Computed values

We ran HSEsol on AgHgVO4 (space group C2/c) and found that its volume is 14.4 Å3/atom. Experiment gives AgHgVO4 (C2) a volume of 14.04 Å³/atom (293 K, diffraction).